First-principles data

We ran SCAN+rVV10 on PbSe₂O₆ (space group P2₁/c, no. 14) and found that its volume is 16 Å³/atom. We ran hybrid DFT (HSE06) on LaRuCoAs₂ (space group I4̄m2, no. 119) and found that its volume is 18 Å³/atom. When Ba2SiO4 (Pnma) is measured, a = 7.507, b = 5.811, c = 10.22 Å (powder XRD, on the paper's own axes) and the density is 5.48 g/cm³ (Eu2+-activated phosphor). When β-K2SO4-type barium orthosilicate is calculated with hybrid DFT (HSE06), the lattice constant a is 7.496 Å, the lattice constant b is 5.811 Å, the lattice constant c is 10.29 Å, the density is 5.434 g/cm³, the mean distance to the nearest neighbour is 1.922 Å and the mean distance from Si to its 4 nearest neighbours is 1.635 Å. When Ga₃InNAs₃ (space group Pmm2, no. 25) is calculated with DFT (r2SCAN), the density of states within about 0.2 eV of the Fermi level is 0.021 states/eV per atom. When In5AlP4As2 (space group P3m1) (+2.4% biaxial strain in the (0001) plane, other dimensions held) is calculated with GFN1-xTB (tight binding), the energy relative to the unstrained cell is 12.71 meV/atom and the mean in-plane stress, positive in tension is 3.112 GPa. When AsNO (space group Cc) is calculated with AFQMC, the cohesive energy is 3.778 eV/atom. We ran DD-r²SCANH on RaSnO3 (space group Pm-3m) and found that its calculated band gap is 2.9 eV. When K₂PtSe₂ (space group Immm, no. 71) (under +0.75% shear between [100] and [010]) is calculated with hybrid DFT (HSE06), the calculated band gap is 2.0 eV. When Zr₄Mo (space group C2/m, no. 12) is calculated with EAM (force field) (remark: without LO-TO splitting), the highest zone-center phonon frequency is 215 cm-1. We ran optB88-vdW on Sb₆S₃Se₂Te₄ (space group Cm, no. 8) and found that its formation energy is -0.2 eV/atom. When ZnY₂F₈ (space group C2/m, no. 12) is calculated with DFT-PBEsol (remark: without LO-TO splitting), the highest zone-center phonon frequency is 573 cm-1. We ran MGGAC on molybdenum dinitride (MoN₂) (space group P6₃/mmc, no. 194) (at p = 2.5 GPa) and found that its calculated smallest direct gap is 1.263 eV. We ran DFT-PBEsol on CsKH₂ (space group R3m, no. 160) (remark: without LO-TO splitting) and found that its highest zone-center phonon frequency is 743 cm-1. We ran hybrid DFT (HSE06) on CdHg₄Te₅ (space group R3m, no. 160) and found that its formation energy is -0.3 eV/atom. When AlB₂AsPSb (space group Cm, no. 8) is calculated with hybrid DFT (HSE06), the highest zone-centre vibration of the computed cell is 702.2 cm⁻¹ and the energy of mixing from AlB2P2Sb and AlB2As2Sb in the P3m1 structure is 1.109 meV/atom. When CrCoNi₂ (space group P4/mmm, no. 123) is calculated with DFT-PBEsol (remark: doubtful), the elastic constant C12 is 157.8 GPa, the elastic constant C13 is 179.3 GPa, the elastic constant C33 is 361.8 GPa, the elastic constant C44 is 181.7 GPa, the largest spin moment on one atom is 1.754 μB and the Poisson's ratio (Hill average) is 0.260.